Calculated properties

When a substitutional Al impurity at the Si site (Al_Si) in iron gallium silicide (Fe₅Ga₂Si) (space group I4/mmm) (1 out of 4) is calculated with PBEsol, the D(E) averaged from about 0.4 eV below to about 0.4 eV above E_F is 0.874 states/eV per atom, the spin polarisation of the electronic states near the Fermi level is 17.35 %, the M_tot per cell is 9.075 Bohr magnetons and the largest local magnetic moment (spin contribution) is 2.112 Bohr magnetons.
When chromium carbide (Cr₂₃C₆) (space group Fm3̄m) is calculated with HSE06, the formation energy is 0.78 eV per atom. In experiments on it, the formation enthalpy is -328.4 kJ/mol (cubic, 298 K).
When Nb4Co4Ga2SbAs (space group I-4) is calculated with HSE06, the mean atomic volume is 15.5 Å3/atom.
When a neutral vacancy on the N sublattice (v_N) (site 3 of 4) in V₂W₃CN₄ (space group P3m1) (40-atom supercell, elemental reference states) is calculated with HSE06 (remark: doubtful: it includes the strain energy of another functional's geometry), the E_f is -0.48 eV.
We ran PBEsol on a neutral vacancy on the S sublattice (V_S) in mercury tin sulfide (HgSnS) (space group P1̄) (supercell size: 36 atoms) and found that its average outward displacement of the defect's nearest neighbors is -0.314 Å and its maximum host-atom displacement is 0.585 Å.
We ran r²SCAN+D3(BJ) on a 2D form of magnesium iodide (MgI₂) (space group R3̄m) (1L) and found that its directional harmonic mean hole mass ⟨1/m_h*⟩⁻¹ is 0.620 m_0.
When Sn substituting for Sb in LaAuSb (space group P63/mmc) (1 in 12) is calculated with r²SCAN+D3(BJ)+SOC (remark: doubtful: it includes the strain energy of another functional's geometry), the ΔE_sub is 0.57 eV.
We ran r²SCAN on a (100)-oriented surface of palladium gold antimonide (Pd₅Au₂Sb) (space group I4/mmm) (6.1 Å slab) and found that its D(E) averaged from about 0.2 eV below to about 0.2 eV above E_F is 0.533 states/eV per atom.
We ran PBEsol on a substitutional As impurity at the Se site (As_Se) (site 1 of 4) in Zn₃SSe₂ (space group Cm) (1 out of 12) and found that its ΔE_sub is 2.05 eV.
When a (100)-oriented surface of strontium calcium germanide (SrCaGe) (space group P4/nmm) (17.1 Å slab) is calculated with PBEsol, the surface energy per unit area is 0.68 J/m^2.
When Be₂Sn₂P₃Bi (space group P1) is calculated with HSE06, the mean atomic volume is 22.0 Å3/atom.
When a neutral vacancy on the Cu sublattice (V_Cu) in Co-Ni-Cu-Al compound CoNiCuAl₂ (space group P3m1) (supercell size: 30 atoms) is calculated with r²SCAN, the average outward displacement of the defect's nearest neighbors is 0.001 Å and the maximum host-atom displacement is 0.083 Å.
We ran optB86b-vdW on L12 Fe₃Ge and found that its D(E) averaged from about 0.4 eV below to about 0.4 eV above E_F is 0.941 states/eV per atom, its spin polarisation of the electronic states near the Fermi level is -55.65 % and its largest local magnetic moment (spin contribution) is 2.104 Bohr magnetons. As measured, it has an ordered moment of 2.2 μB (for Fe, magnetization and Mossbauer spectroscopy).
When a substitutional Si impurity at the P site (Si_P) (site 2 of 2) in In₃Al₄P₂As₅ (space group P1) (1 out of 4) is calculated with r²SCAN, the cell length a is 4.074 Å, the b-axis lattice constant is 9.238 Å, the c is 10.09 Å, the avg. dopant–NN distance (4 neighbors) is 2.528 Å and the change in average atomic volume is 0.637 %.
When a substitutional Si impurity at the Te site (Si_Te) in zinc-blende BeTe (1 out of 27) is calculated with MACE-MPA-0 (machine-learned potential), the ΔE_sub is 2.62 eV.
When a substitutional Sb impurity at the vanadium site (Sb_V) (12-fold site) in vanadium sulfide (V₅S₄) (space group I4/m) (1 out of 15) is calculated with AM05 (remark: doubtful: it includes the strain energy of another functional's geometry), the ΔE_sub is 4.23 eV.